First-principles data

According to r2SCAN+rVV10, CsRh$_{40}$Te$_8$ (P4/mmm) has a rigidity modulus of 37 GPa and a Young's modulus (Y) of 87 GPa.
According to r²SCAN, Ir2B (Pnnm) has a total magnetic moment per atom of 0.00 μB/atom.
At the the study of doping limits (r2SCAN, against HSE06's band edges) level, KNaTa$_2$O$_6$ (Fm$\bar{3}$m) shows a p-type pinning level E$_{pin}$ − E$_{VBM}$ of 1.04 eV and a CBM energy minus n-type Fermi-level pinning energy of -0.86 eV.
According to HSEsol, tetragonal BaCN$_2$ has an average volume per atom of 15.8 Å³/atom.
According to r²SCAN, V$_2$WS$_4$ (101) (P$\bar{1}$) (remark: on (101), next to S and W) has a r2SCAN activation energy for H$_2$ dissociation from the gas phase of 0.93 eV, a dissociation barrier of adsorbed H$_2$ (r2SCAN) of 1.07 eV, an energy of the H$_2$ dissociation transition state with the r2SCAN functional of 0.93 eV and an E$_{ads}$(dissociated H$_2$, adjacent fragments, r2SCAN) of 0.40 eV.
According to r2SCAN+rVV10, Ac₄TeSeS₄ (P2₁/m) has a formation energy of -2.41 eV atom⁻¹.
At the r²SCAN level, Cu$_2$CdO$_4$ (Fddd) shows a calculated bandgap of 0.70 eV.
At the r²SCAN level, MnSc$_2$Mo$_2$O$_{12}$ (100) (Pbcn) shows an ionization potential of 7.13 eV.
According to r²SCAN, CeSiO (Cmcm) has a formation energy of -2.22 eV atom⁻¹.
According to r2SCAN+rVV10, Sn2SeS (R3m) has a formation energy of -0.42 eV atom⁻¹.
At the HSE level, LaZnAsO (R-3m) shows a calculated bandgap of 1.71 eV. In experiments on LaZnAsO (phase not stated), the band gap is 1.5 eV (approximate).
At the HSEsol level, Ca$_6$La$_5$InGa$_{18}$O$_6$S$_{36}$ (P1) shows an average volume per atom of 21.2 Å³/atom.
At the HSE level, SiS$_2$ (P4$_2$/nmc) shows a calculated smallest valence-to-conduction band separation at the same k-point of 3.09 eV.
According to r2SCAN+rVV10, Li$_2$CdSiTe$_4$ (110) (C2/m) (remark: perhaps lowered by a distortion) has a surface energy γ of 0.27 J/m2.
According to RPBE, LiNiSb (110) (F$\bar{4}$3m) (remark: relaxed again to a volume 10% larger than its try's) has a ΔE_H (RPBE) of -0.15 eV.
According to r²SCAN, olivine-type Ca$_2$SiS$_4$ has a calculated smallest valence-to-conduction band separation at the same k-point of 3.55 eV.
According to r2SCAN+rVV10, NbReO$_6$ (P$\bar{1}$) has a density ρ of 6.33 g/cm³, a signed distance to the hull of all other phases (positive above) of 72 meV/atom and a cohesive energy of the solid of 6.13 eV atom⁻¹.
According to r²SCAN, Ca$_9$Re$_{10}$O$_{40}$ (001) (I$\bar{4}$) has a non-dissociative H$_2$ adsorption energy with the r2SCAN functional of -0.09 eV.
According to r²SCAN, NiCuGe$_2$ (Pmma) has a formation energy of -0.06 eV atom⁻¹.
At the r²SCAN level, Ni$_9$RuCu$_2$ (P$\bar{3}$m1) shows a bulk modulus of 212 GPa.
At the r2SCAN+rVV10 level, SrPb$_2$S$_3$ (C2/m) shows a formation energy of -1.27 eV atom⁻¹.
According to LDA, V$_4$RuPt$_7$ (001) (Cmm2) has a surface energy γ of 2.73 J/m2.
According to r²SCAN, the (001) surface of TaWAu (P4/mmm) has a surface energy γ of 1.73 J/m2.
At the r²SCAN level, the (211) surface of Hf2NbSi2 (P4/mbm) shows a surface energy γ of 2.26 J/m2.
At the r²SCAN level, ZnAl (R$\bar{3}$m) shows a formation energy of 0.03 eV atom⁻¹.
At the r²SCAN level, TbScFe$_2$Si$_4$ (P2$_1$/m) (remark: 4f moments left out) shows a total magnetic moment per atom of 0.00 μB/atom.
According to r²SCAN, Sc$_3$Ti$_4$WRu$_4$Os$_4$ (Fm$\bar{3}$m) has an average volume per atom of 15.2 Å³/atom.
At the r²SCAN level, HfPd$_5$Pb$_2$ (I4/mmm) shows a total magnetic moment per atom of 0.00 μB/atom.
According to r²SCAN, La12ThAl3N6 (P4/mmm) has a formation energy of -1.03 eV atom⁻¹.
According to HSE, Cu$_2$CdSiS$_4$ (I$\bar{4}$2m) has a calculated bandgap of 2.30 eV. As measured, Cu2CdSiS4 (Pmn21) has an optical gap of 2.52 eV (at an unstated temperature, by diffuse reflectance spectroscopy).
According to r²SCAN, Lu2YN3 (Immm) has a formation energy of -2.02 eV atom⁻¹.
At the r²SCAN level, MgSi$_2$B$_{12}$ (Cm) shows a bulk modulus of 165 GPa.